{"formula": "InCo3BiS2", "sg": "R-3m", "xc": "MACE-MPA-0 (machine-learned potential)", "V/N [Å³ per atom]": 16.6}
{"formula": "SrLaGaO4", "sg": "I4mm", "case": "-1% biaxial strain in the (100) plane", "xc": "GGA-PBEsol", "V/N [Å³ per atom]": 13.0}
{"formula": "TiAl2SrO6", "sg": "Imm2", "xc": "rigid-ion Morse (force field)", "V/N [Å³ per atom]": 10.4}
{"formula": "FeSi-type SnRh", "case": "+1% uniaxial strain along [110]", "xc": "r²SCAN", "V/N [Å³ per atom]": 17.2, "measured": "unstrained SnRh (P213): volume = 16.90 Å³/atom (diffraction)"}